{"compound": "W2CrFe", "space_group": "Fm-3m", "method": "WC", "remark": "doubtful: the run may have ended in a false, metastable or unconverged electronic or spin state", "net moment [μB per atom]": 0.00}
{"compound": "WNi", "space_group": "P4/mmm", "system": "on the lattice of WIr", "method": "OFR2", "net moment [μB per atom]": 0.00}
{"compound": "MnAuF6", "space_group": "R-3", "method": "DFT (PBEsol)", "net moment [μB per atom]": 0.25}
{"compound": "NiO (nickel oxide)", "space_group": "R-3m", "method": "BLYP", "net moment [μB per atom]": 0.00}
{"compound": "fct CoPt", "system": "+2.4% strain along the [110] axis, no transverse cell relaxation", "method": "r²SCAN+SOC", "net moment [μB per atom]": 1.22, "experiment": "unstrained CoPt (P4/mmm): net moment = 1.2 μB/atom"}
{"compound": "MgTaCo2", "space_group": "P4/mmm", "method": "MS-B86bl", "net moment [μB per atom]": 0.33}
{"compound": "MoNi4", "space_group": "R-3m", "method": "BEEF-vdW", "net moment [μB per atom]": 0.36}
{"compound": "CaCoOS", "space_group": "Cmc2_1", "method": "TASK", "net moment [μB per atom]": 0.00}
{"compound": "Mn2AlB2 MAB phase", "space_group": "Cmmm", "system": "-2% uniaxial strain along [100]", "method": "DFT (r2SCAN)", "net moment [μB per atom]": 0.19}
{"compound": "NbTi3CN3", "space_group": "P3m1", "method": "DFT (r2SCAN)", "remark": "doubtful: two programs disagree under PBEsol", "net moment [μB per atom]": 0.29}
{"compound": "FeCo3Ga4", "space_group": "P4/mmm", "method": "DFT (r2SCAN)", "remark": "doubtful", "net moment [μB per atom]": 0.39}
{"compound": "TiCrNiAl", "space_group": "F-43m", "system": "ε_[001] = -2.4%, uniaxial", "method": "DFT (LDA)", "net moment [μB per atom]": 0.60}
{"compound": "NbIrCoAl", "space_group": "F-43m", "method": "MN12-SX", "net moment [μB per atom]": 0.50}
{"compound": "NaMnSb", "space_group": "P4/nmm", "system": "-1.5% uniaxial strain along [100]", "method": "r²SCAN+rVV10", "net moment [μB per atom]": 0.00}
{"compound": "Ru2Co3Ag", "space_group": "P4/mmm", "method": "MS2", "net moment [μB per atom]": 0.93}
{"compound": "HfVSe2Te2", "space_group": "P2/m", "system": "at the lattice parameters of HfZrSe2Te2", "method": "LAK", "net moment [μB per atom]": 0.20}
{"compound": "MnCo2Al", "space_group": "Fm-3m", "method": "DFT (LDA)", "net moment [μB per atom]": 1.01, "experiment": "saturation moment per atom = 0.99 μB (polycrystal, 5 K, SQUID magnetometry)"}
{"compound": "Ir2MnGa", "space_group": "P4/mmm", "system": "at the lattice parameters of Ir2ZnGa", "method": "DFT (r2SCAN)", "net moment [μB per atom]": 1.09}
{"compound": "V2CrW3Pt6", "space_group": "C2/m", "method": "DFT (r2SCAN)", "remark": "not the ground state", "net moment [μB per atom]": 0.28}
{"compound": "TiWCrC3", "space_group": "P3m1", "method": "hybrid DFT (HSE06)", "net moment [μB per atom]": 0.38}
{"compound": "HgMn3Se3Te", "space_group": "P3m1", "method": "DFT (PBEsol)", "remark": "not the ground state", "net moment [μB per atom]": 1.86}
{"compound": "Ti3CuZn2", "space_group": "P4/mmm", "method": "WC", "remark": "doubtful", "net moment [μB per atom]": 0.00}
{"compound": "Co4Pd5", "space_group": "I4/mmm", "method": "DFT (r2SCAN)", "net moment [μB per atom]": 1.06}
{"compound": "MnInGaTe4", "space_group": "I-4", "system": "on the lattice of MgInGaTe4", "method": "DFT (LDA)", "net moment [μB per atom]": 0.71}
{"compound": "NaCrTiS4", "space_group": "Cm", "system": "at a pressure of 10 GPa", "method": "PBEsol+SOC", "net moment [μB per atom]": 0.43}
{"compound": "NaTbO2", "space_group": "I41/amd", "system": "-1% biaxial strain in the (001) plane", "method": "hybrid DFT (HSE06)", "net moment [μB per atom]": 1.50}
{"compound": "VFe2Si", "space_group": "Fm-3m", "system": "at 7.5 GPa", "method": "DFT (r2SCAN)", "net moment [μB per atom]": 0.22}
{"compound": "AgCr2BiCl8", "space_group": "I422", "method": "DFT (r2SCAN)", "remark": "not the ground state", "net moment [μB per atom]": 0.67}
{"compound": "LaNiO3", "space_group": "R-3c", "method": "r²SCAN+SOC", "net moment [μB per atom]": 0.20}
{"compound": "CoNi2Ga", "space_group": "P4/mmm", "method": "LAK", "net moment [μB per atom]": 0.60}
{"compound": "V2PtS2Se4", "space_group": "P3m1", "method": "r²SCAN+rVV10", "net moment [μB per atom]": 0.24}
{"compound": "Co3NiCu8", "space_group": "P-3m1", "method": "DFT (r2SCAN)", "net moment [μB per atom]": 0.49}